r2SCAN gives Fe₃ReScTi (R3m) (remark: not the ground state; doubtful) a net spin moment of 0.91 Bohr magnetons per atom.
SevenNet-l3i5+D3(BJ) (machine-learned potential) gives AgF₆RbTi (P312) a G_VRH of 7.61 GPa, an E_Hill of 20.49 GPa, a C11 of 47.36 GPa, a C12 of 34.55 GPa, a C13 of 16.07 GPa and a C33 of 17.13 GPa.
GW (G₀W₀@r2SCAN) gives Ag3TaSe2Te2 (Cmm2) a theoretical minimum direct energy gap of 2.850 eV.
revTPSS gives ordered HfSb₀.₅As₀.₅Bi (P4mm) (remark: doubtful: it includes the strain energy of another functional's geometry) a mixing enthalpy with respect to P4/nmm HfAsBi and P4/nmm HfSbBi of 32.04 meV/atom.
HSE06 predicts that HfN₄WZr₂ (P2/m) has a density of states within about 0.2 eV of the Fermi energy of 0.228 states/eV per atom.
AM05 gives wurtzite AlSb a heat of formation of -0.10 eV/atom. Measurements on AlSb (zincblende, F-43m) find a formation enthalpy of -50.2 kJ/mol (300 K).
HSE06 predicts that CuMgPtTi (F4̄3m) has a lowest zone-center optical phonon frequency (negative if imaginary) of 87.28 cm⁻¹.
PBEsol gives F₇In₂K (Cmmm) a G_VRH of 25.14 GPa, an E_Hill of 67.45 GPa, an isotropic Poisson ratio (VRH) of 0.341, an isotropic aggregate V_P of 4.856 km s⁻¹ and a transverse wave speed c_T in a polycrystalline solid of 2.384 km s⁻¹.
LDA predicts that ordered Cs₀.₅Na₀.₅NbO₃ (Pm) (remark: doubtful) has a conduction-band effective mass of 0.47 mₑ.
PBEsol gives VIr (Pmma) (on the lattice of CrIr) a density of states within about 0.2 eV of the Fermi energy of 1.227 states/eV per atom and an avg. Fermi velocity v_F of 3.037 10⁵ m/s.
PET-OMat-S (machine-learned potential) gives Cu₃Hg₂Pd (P3̄m1) (remark: without LO-TO splitting) a highest phonon wavenumber at q = 0 (without LO–TO splitting) of 165 cm⁻¹.
optB86b-vdW predicts that D019 Fe₃Ga (biaxially strained by -0.8% in the (101̄0) plane) has a theoretical energy band gap of 0.00 eV.
r2SCAN predicts that K₂Li₂S₄Ti (C222) has a density ρ of 2.045 g/cc, an average nearest-neighbor distance of 2.546 Å, an a-axis length of 5.856 Å, a b lattice parameter of 12.77 Å, a c of 5.823 Å and an avg. NN distance at the S site (3 neighbors) of 2.381 Å.
r2SCAN predicts that Y2O3 (Pbcn) (at 10 GPa) has an average volume per atom of 13.3 Å^3/atom. As measured, Y2O3 (Ia-3) at ambient pressure has a volume of 14.81 Å³/atom (diffraction).
rVV10 predicts that Br₂ErH (P6₃/mmc) has a density ρ of 6.173 g/cc, an average nearest-neighbor distance of 2.577 Å, an a-axis length of 3.845 Å and an avg. NN distance at the Er site (3 neighbors) of 2.220 Å.
PET-OMat-S (machine-learned potential) gives CdHgBe2Te4 (P3m1) a G_VRH of 18.35 GPa, an E_Hill of 47.98 GPa, a C11 of 60.60 GPa, a C12 of 27.59 GPa, a C13 of 26.27 GPa and a C33 of 99.78 GPa.